DFT results

| Formula | Space group | Case | measured | Functional | Remark | Result |
|---|---|---|---|---|---|---|
| rutile TiO2 | P42/mnm | +2% uniaxial strain along [001] | unstrained TiO2 (rutile, P42/mnm): highest zone-centre phonon = 826 cm⁻¹ (single crystal, B2g mode) | PBE | without LO-TO splitting | highest Γ-point phonon frequency 766 cm^-1 |
| rhombohedral B2NSb | R3m | - | - | PBE | - | mean atomic volume 12.3 Å^3/atom |
| rhombohedral In2Ni4MnSc | R-3m | (0001) biaxial strain, ε∥ = +1.5%, ε⊥ = 0 | - | PBE | - | mean nearest-neighbour (NN) spacing 2.620 Å; d_min(Ni–first shell) 2.586 Å; longest center-to-vertex distance in the Ni coordination polyhedron 3.224 Å |
| triclinic HfSnSiO6 | P1 | fixed GeHfSiO6 cell | - | PBE0@PBE | - | calculated lowest direct bandgap 6.019 eV |
| orthorhombic MoSO6 | Pmn2_1 | - | - | rev-vdW-DF2 | - | lattice parameter along the a axis 3.081 Å; b-axis length 17.09 Å; theoretical density 3.391 g/cc; mean nearest-neighbour (NN) spacing 1.638 Å; d_min(Mo–first shell) 1.695 Å; longest center-to-vertex distance in the Mo coordination polyhedron 1.866 Å |
| TiTe2 | - | sheet, +2.4% biaxial strain in its plane | - | PBE | - | mean nearest-neighbour (NN) spacing 2.797 Å; out-of-plane distance between the outermost atoms 3.411 Å; d_min(Te–first shell) 2.797 Å; longest center-to-vertex distance in the Te coordination polyhedron 2.797 Å |
| trigonal Te | - | - | shear modulus = 16 GPa (trigonal), Young's modulus = 41.3 GPa, C11 = 32.6 GPa (at room temperature, on a single crystal), C12 = 9.1 GPa (single crystal), C44 = 30.94 GPa (trigonal, single crystal, 298 K), Poisson's ratio = 0.33 (hexagonal) | SevenNet-0 (machine-learned potential) | doubtful: it relaxed to a cell whose proportions differ from the given one's by over 8% | G_VRH 8.79 GPa; Young's modulus (Voigt–Reuss–Hill average) 24.98 GPa; elastic constant C11 69.34 GPa; elastic constant C12 44.15 GPa; elastic constant C44 6.89 GPa; ν (Hill average) 0.421 |
| Ti2TaMo3 | Cmmm | +2% biaxial strain in the (001) plane | - | WC | - | electronic DOS in a window of about ±0.2 eV centered on the Fermi energy 1.015 states/eV per atom |
| trigonal AlGa3Sb4 | P3m1 | - | - | MACE-MPA-0 (machine-learned potential) | - | lowest ω_opt(Γ) (< 0 if imaginary) 38.93 cm^-1 |
| rhombohedral CoCO3 | R-3c | FM ordering | - | PBE | - | maximum site-projected spin moment 2.624 Bohr magnetons |
| SnO2 | P3121 | +1% biaxial strain in the (10-10) plane, other dimensions held | - | PBE0 | doubtful: it includes the strain energy of another functional's geometry | E_strain 1.595 meV per atom |
| tetragonal PbTiO3 | P4mm | +1.6% uniaxial strain along [001], other dimensions held | - | GW (G0W0@PBE) | doubtful: the step to a band edge, which was taken from another method's bands, may not hold here | calculated band gap 3.83 eV |
| hexagonal Mn2SeTe | P-6m2 | biaxial ε∥ = -1.2%, (0001) plane | - | PBEsol | doubtful | electronic DOS in a window of about ±0.2 eV centered on the Fermi energy 0.125 states/eV per atom |
| rhombohedral InBP2 | R3m | - | - | PBEsol | - | density of states at the Fermi level 0.089 states/eV per atom |
| Rb2NiF6 | Fm-3m | +3% biaxial strain in the (001) plane | - | PBEsol | doubtful | electron band mass 3.57 m_e |
| NaCsGeBr6 | F-43m | - | - | PBEsol | without LO-TO splitting | highest Γ-point phonon frequency 217 cm^-1 |